DFT results

[revPBE] W3Fe (R-3m, #166): net spin moment = 0.55 Bohr magnetons per atom
[PBE+D3(BJ)] H4InNF4 (I4/mcm): calculated density = 3.194 g cm⁻³, avg. NN distance r_NN = 1.553 Å, lattice parameter a = 5.669 Å, cell length c = 13.52 Å, In-site bond length averaged over the 6 nearest neighbours = 2.092 Å
[PBEsol] Sc2SeTe2, sheet: avg. NN distance r_NN = 2.810 Å, separation of the outermost nuclei along the surface normal = 6.632 Å, lattice parameter a = 3.941 Å, Sc-site bond length averaged over the 6 nearest neighbours = 2.815 Å
[SevenNet-l3i5 (machine-learned potential)] SiGeO4 (P1, #1): volume per atom = 18.6 Å3/atom
[PBEsol] Nb2CuAl (Pmmm), +1% biaxial strain in the (001) plane, other dimensions held (remark: doubtful): mean Fermi velocity ⟨v_F⟩ = 3.501 10⁵ m/s
[r²SCAN+rVV10] Lu2Pb2O7 (C2/m, #12): formation energy from the elements = -2.19 eV per atom
[PBE] B2 TiCo (Pm-3m, #221) (remark: doubtful): calculated density = 6.778 g cm⁻³, avg. NN distance r_NN = 2.571 Å, lattice parameter a = 2.969 Å, Co-site bond length averaged over the 8 nearest neighbours = 2.571 Å [measured: a = 2.986 Å (powder, X-ray diffraction)]
[AM05] C, sheet, -0.8% equibiaxial in-plane strain (remark: doubtful): E_vac − E_F = 4.39 eV
[PBEsol] NbW (R-3m): formation energy from the elements = 0.43 eV per atom
[PBE+D3(BJ)] BiSb7Te12 (R3m, #160), under biaxial strain of +2% in the (0001) plane: calculated band-gap energy = 0.00 eV
[WC] Pb3HfNb2O9 (Cmmm), +1% biaxial strain in the (100) plane: DOS within ~0.4 eV of E_F = 0.312 states/eV per atom, energy relative to the unstrained structure = 1.781 meV/atom, avg. in-plane stress (+ = tension) = 2.222 GPa
[r²SCAN] BeSiN2 (P-6m2) (remark: doubtful: it includes the strain energy of another functional's geometry): formation energy from the elements = -0.27 eV per atom
[SevenNet-0 (machine-learned potential)] ScSbSeTe2, sheet: lowest optical phonon frequency at Γ (imaginary shown as negative) = 36.00 cm⁻¹
[MACE-MPA-0+D3(BJ) (machine-learned potential)] Sc2MgSnO6 (P-6m2, #187) (remark: without LO-TO splitting): ω_max(Γ) = 670 cm⁻¹
[LDA] ZrSnS2Se2, sheet (remark: doubtful): E_vac − E_F = 6.21 eV
[r²SCAN] Ga5AlSb6 (P3m1), +0.75% biaxial strain in the (11-20) plane: strain perpendicular to the (11-20) plane = -0.385 %